Computed values

Q: What does DFT (PBEsol) give for Al7InN5AsP2 (Pm) (+1% [010] uniaxial strain)?
A: The cell volume per atom is 14.5 Å^3/atom.

Task: estimate the MACE-MPA-0 (machine-learned potential) result for Zn2CdSTe2 (I-4m2).
Answer: cell volume per atom 28.6 Å^3/atom

Task: estimate the hybrid DFT (HSE06) result for Au4Ru4Mo3Ta (Imm2).
Answer: cell volume per atom 15.7 Å^3/atom

Q: What does PET-OMAD-S (machine-learned potential) give for GeVCSn (Cc) (at a pressure of 5 GPa)?
A: The cell volume per atom is 14.4 Å^3/atom.

Task: estimate the PET-OMat-S (machine-learned potential) result for Sn2AgYS4 (P2/m).
Answer: cell volume per atom 23.4 Å^3/atom

Task: estimate the DFT (PBEsol) result for InNi2PdSb (P3m1) (at a pressure of 10 GPa).
Answer: cell volume per atom 15.1 Å^3/atom

Q: What does DFT (PBEsol) give for AlFeMn2 (P4/mmm)?
A: The cell volume per atom is 11.6 Å^3/atom.

Q: What does DFT (LDA) give for CoCaLiH6 (F-43m) (-2% isotropic strain within the (110) plane)?
A: The cell volume per atom is 7.8 Å^3/atom.

Q: What does DFT (r2SCAN) give for RuSi (F-43m)?
A: The cell volume per atom is 18.4 Å^3/atom.

Task: estimate the DFT (LDA) result for TiZr3N4O2 (Amm2).
Answer: cell volume per atom 16.3 Å^3/atom

Task: estimate the hybrid DFT (HSE06) result for SnCd4S5 (I4/mmm) (at a pressure of 1 GPa).
Answer: cell volume per atom 20.8 Å^3/atom

Task: estimate the HISS+SOC result for SnAg (Cmcm) (remark: doubtful: it relaxed to a cell whose proportions differ from the given one's by over 8%).
Answer: cell volume per atom 22.0 Å^3/atom

Task: estimate the GFN1-xTB (tight binding) result for VTi3CN3 (Pmm2).
Answer: cell volume per atom 8.7 Å^3/atom

Q: What does hybrid DFT (HSE06) give for Hg3AuPt2 (P4/mmm) (at a pressure of 3 GPa)?
A: The cell volume per atom is 17.8 Å^3/atom.

Q: What does DFT (r2SCAN) give for FrCs3Br4 (Cmmm) (-2.25% biaxial strain in the (010) plane)?
A: The cell volume per atom is 47.8 Å^3/atom.

Q: What does PET-OMAD-S (machine-learned potential) give for CoYC2 (Amm2)?
A: The cell volume per atom is 11.6 Å^3/atom.

Q: What does BEEF-vdW give for BiCa2Sb2 (Immm)?
A: The cell volume per atom is 31.7 Å^3/atom.

Task: estimate the r2SCAN+D4 result for SiC (P42/mnm) (-1% [100] uniaxial strain).
Answer: cell volume per atom 10.6 Å^3/atom
Measurements on unstrained SiC (R3m) find a volume of 10.33 Å³/atom (diffraction).

Q: What does hybrid DFT (HSE06) give for TaVGa (Imma) (+0.5% biaxial strain in the (100) plane)?
A: The cell volume per atom is 15.2 Å^3/atom.

Q: What does hybrid DFT (HSE06) give for wolframite-type MoNiO4 (remark: not the ground state)?
A: The cell volume per atom is 10.6 Å^3/atom.

Task: estimate the DFT (r2SCAN) result for Pd8Si3Ge (I4mm).
Answer: cell volume per atom 14.8 Å^3/atom

Task: estimate the DFT (r2SCAN) result for AlPt5 (P4/mmm).
Answer: cell volume per atom 14.9 Å^3/atom

Q: What does PBEsol+D3 give for KNaSe (R-3m)?
A: The cell volume per atom is 31.7 Å^3/atom.
Experimentally, KNaSe (Pnma) has a volume of 28.00 Å³/atom (diffraction).

Task: estimate the DFT (PBEsol) result for Co2AlSi3 (Pn-3m).
Answer: cell volume per atom 13.0 Å^3/atom

Task: estimate the TM result for La3Cs3Te2S4 (P1).
Answer: cell volume per atom 35.8 Å^3/atom

Q: What does PET-MAD-S 1.6 (machine-learned potential) give for BiLuAgLiTe4 (P2/m)?
A: The cell volume per atom is 28.9 Å^3/atom.

Task: estimate the hybrid DFT (HSE06) result for ZnCoHf (Cmcm) (+0.75% [100] uniaxial strain).
Answer: cell volume per atom 15.0 Å^3/atom

Task: estimate the PET-OMAD-S (machine-learned potential) result for GaMo4C2As (P-6m2).
Answer: cell volume per atom 13.1 Å^3/atom

Q: What does r2SCAN+SOC give for Zn4AuHf (P6/mmm)?
A: The cell volume per atom is 15.7 Å^3/atom.

Task: estimate the DFT (r2SCAN) result for Zr4Si2CN (P-3m1).
Answer: cell volume per atom 15.8 Å^3/atom

Q: What does DFT (r2SCAN) give for Au2Ta (P6/mmm)?
A: The cell volume per atom is 17.1 Å^3/atom.

Task: estimate the DFT (PBEsol) result for Zr2N2O (I4/mmm) (-0.8% isotropic strain within the (001) plane).
Answer: cell volume per atom 17.4 Å^3/atom